Computed values

Q: What does SevenNet-0 (machine-learned potential) give for tetragonal Ag6InSn (space group P4/mmm)?
A: The G_Hill is 11.25 GPa, the Young's modulus (Voigt–Reuss–Hill average) is 32.13 GPa, the elastic stiffness constant C11 is 89.14 GPa, the elastic stiffness constant C12 is 66.82 GPa, the elastic stiffness constant C13 is 66.75 GPa and the elastic stiffness constant C33 is 88.81 GPa.

Task: estimate the MACE-MPA-0 (machine-learned potential) result for orthorhombic Fe2CoPd (space group Pmmm).
Answer: heat of formation 0.01 eV/atom

Q: What does PET-OMAD-S (machine-learned potential) give for orthorhombic NaSi2N3 (space group Cmc21) (ε_[010] = -0.8%, uniaxial)?
A: The V/N is 10.6 Å^3/atom.
When unstrained NaSi2N3 (Cmc21) is measured, the volume is 10.59 Å³/atom (293 K, diffraction).

Task: estimate the MACE-MPA-0 (machine-learned potential) result for orthorhombic ScBa2TaO6 (space group Amm2).
Answer: heat of formation -3.28 eV/atom

Task: estimate the PET-OMat-S+D3(BJ) (machine-learned potential) result for rhombohedral TiSiC2 (space group R3m).
Answer: elastic stiffness constant C44 26.22 GPa

Q: What does PBE give for monoclinic Mg6STe5 (space group Cm)?
A: The electron band mass is 0.22 m_0.

Q: What does PET-MAD-S 1.6 (machine-learned potential) give for B2 RuAl (space group Pm-3m) (ε_biax = -0.5% in the (111) plane) (remark: without LO-TO splitting)?
A: The highest optical phonon frequency at Γ is 329 cm-1.

Task: estimate the PBE+U result for cubic LiTl2FeF6 (space group Fm-3m).
Answer: V/N 14.8 Å^3/atom